First-principles data

UCoGa5 [P4/mmm] by PBEsol => cell volume per atom 17 Å3/atom [observed: volume 17.21 Å³/atom (diffraction)]
BrI₂PbTl [No. 47], at 1 GPa by PBEsol => cell volume per atom 39 Å3/atom
Sc2RuCu [Fm-3m] by r2SCAN+SOC => cell volume per atom 17 Å3/atom
CaHfN2O8 [P-3] by MACE-MPA-0 (machine-learned potential) => cell volume per atom 11 Å3/atom
F₆RhZn [No. 147] by r2SCAN => cell volume per atom 12 Å3/atom
Ti2MoRh [P4/mmm], P4/mmm order with 33% unlike pairs by r2SCAN => cell volume per atom 15 Å3/atom
LaO₈Ta₂Y [No. 5], -1% biaxial strain in the (001) plane by r2SCAN => cell volume per atom 13 Å3/atom
La2Pd2Tl [P4/mbm], at 3 GPa by r2SCAN => cell volume per atom 24 Å3/atom